DFT results

Task: estimate the SevenNet-l3i5 (machine-learned potential) result for Hf2TiNbO8 (#10) (remark: without LO-TO splitting).
Answer: highest Γ-point phonon frequency 738 1/cm

Q: What does PBE+U give for CsCoHfF7 (Cmcm)?
A: The maximum local spin moment is 2.810 μB.

Task: estimate the PBE result for CaPbTi2O6 (#99) (remark: without LO-TO splitting).
Answer: highest Γ-point phonon frequency 851 1/cm

Q: What does r²SCAN give for a 2D sheet of AlIn4GaTe3Se3 (-0.75% biaxial strain in its plane)?
A: The electron band mass is 0.17 m0.

Task: estimate the HSE06 result for a sheet of GeSnS2Se2.
Answer: calculated bandgap 0.96 eV

Q: What does PBEsol give for Mg5ZnO6 (P31m) (+2.25% shear strain between [11-20] and [0001])?
A: The electron band mass is 0.31 m0.

Q: What does r²SCAN give for CoPtSi2 (#6) (at 3 GPa)?
A: The density of states N(E) averaged over approximately E_F ± 0.4 eV is 0.204 states/eV per atom.

Task: estimate the PET-OMAD-S (machine-learned potential) result for Be5Zr (P6/mmm).
Answer: elastic constant C44 145.6 GPa, Hill-averaged Poisson ratio 0.165, polycrystalline longitudinal sound velocity 8.136 km/s, transverse elastic wave velocity in the polycrystal 5.156 km/s and θ_D from the mean sound velocity 777.4 K

Task: estimate the r2SCAN+rVV10 result for RuBr3 (P63/mcm) (+2.4% biaxial strain in the (0001) plane).
Answer: density of states N(E) averaged over approximately E_F ± 0.2 eV 0.713 states/eV per atom

Task: estimate the SevenNet-l3i5 (machine-learned potential) result for Tl3BiF6 (#225).
Answer: cell volume per atom 23.5 Å³ per atom

Task: estimate the r²SCAN result for Na6AsBi (#187).
Answer: calculated bandgap 0.25 eV

Q: What does LDA give for AgBSn (#194)?
A: The cell volume per atom is 17.1 Å³ per atom.

Q: What does HSE06 give for a sheet of In3GaSe3S?
A: The EA is 4.18 eV.

Task: estimate the r2SCAN+rVV10 result for PbZnSe2 (#8).
Answer: formation energy per atom -0.54 eV atom⁻¹

Task: estimate the vdW-DF-cx result for 1T-titanium(IV) selenide (-1% biaxial strain in the (0001) plane).
Answer: cell volume per atom 21.3 Å³ per atom
In experiments on unstrained TiSe2 (P-3m1), the volume is 21.60 Å³/atom (diffraction).

Q: What does r²SCAN give for face-centered cubic nickel (at 6 GPa)?
A: The magnetic moment is 0.71 Bohr magnetons per atom.
When Ni (fcc, Fm-3m) at ambient pressure is measured, the saturation moment per atom is 0.61 μB (298 K).